We ran r²SCAN on PbZrO3 [Amm2] (-2.4% uniaxial strain along [100], other dimensions held) and found that its directional harmonic mean hole mass ⟨1/m_h*⟩⁻¹ is 0.578 m₀.

When orthorhombic Eu₂CdAs₂ [Cmc2₁] is calculated with PBE+U, the largest atomic spin magnetic moment is 6.740 μ_B. When Eu2CdAs2 (Cmc21) is measured, the ordered moment is 7 μB (single crystal, for Eu, 1.8 K, magnetization saturated at about 3 T).

We ran GGA-PBEsol on SrZrO3 [P4mm] (on the lattice of SrTiO3) and found that its mean NN distance is 2.060 Å and its ⟨d_NN⟩ (Zr site, 6-fold coordination) is 1.958 Å.

We ran MS2 on tetragonal PbTiO₃ [P4mm] (+3.6% biaxial strain in the (100) plane, other dimensions held) (remark: doubtful: it includes the strain energy of another functional's geometry) and found that its energy difference ΔE with respect to the unstrained lattice is 14.86 meV/atom.

We ran rev-vdW-DF2 on hexagonal ordered W₀.₅Mo₀.₅SeTe [P6̄m2] and found that its frequency of the lowest Γ-point optical mode (negative values denote imaginary frequencies) is 25.38 cm⁻¹.

When rhombohedral Ga₂AsBi [R3m] is calculated with MACE-MPA-0 (machine-learned potential), the volume per atom is 28.5 Å³ per atom.

When hexagonal ZrMoS₄ [P6̄m2] is calculated with GFN1-xTB (tight binding) (remark: doubtful: it relaxed to a cell whose proportions differ from the given one's by over 8%), the elastic modulus C33 is 75.89 GPa, the elastic modulus C44 is 7.28 GPa and the Hill-averaged Poisson ratio is 0.331.

We ran MACE-MPA-0 (machine-learned potential) on tetragonal Ge₂SnTiO₆ [P4/mmm] (remark: without LO-TO splitting) and found that its highest Γ-point phonon frequency is 809 cm⁻¹.

We ran PBEsol+SOC on Pb4GeSn3 [P2] (-1% uniaxial strain along [001]) and found that its electronic density of states near the Fermi level (within about 0.2 eV) is 0.142 states/eV per atom.

When a freestanding sheet of Sb₂S₃ is calculated with HSE06@PBE, the computed smallest valence-to-conduction band gap at the same k-point is 1.888 eV.

When tetragonal LiInO₂ (at 5 GPa) is calculated with rSCAN, the directional harmonic mean hole mass ⟨1/m_h*⟩⁻¹ is 0.879 m₀.

We ran GGA-PBEsol on monoclinic Si₂GeO₆ [C2] (+1.2% biaxial strain in the (001) plane) and found that its volume per atom is 13.3 Å³ per atom.

When trigonal Ge₂Sb₂Te₅ (+2% uniaxial strain along [11-20], other dimensions held) is calculated with optB88-vdW, the directional harmonic mean hole mass ⟨1/m_h*⟩⁻¹ is 0.110 m₀, the energy difference ΔE with respect to the unstrained lattice is 2.772 meV/atom and the uniaxial stress (tension positive) is 1.388 GPa.

When tetragonal PbHgSeTe [P4/mmm] (at 6 GPa) is calculated with GGA-PBEsol, the volume per atom is 25.7 Å³ per atom.

We ran LDA on a freestanding sheet of GeSb₂S₄ and found that its E_f is -0.26 eV/atom.

When trigonal Ti₃V₃Al₂C₄ [P3m1] (on the lattice of Ti3Ta3Al2C4) is calculated with GGA-PBEsol, the electronic density of states near the Fermi level (within about 0.4 eV) is 0.496 states/eV per atom.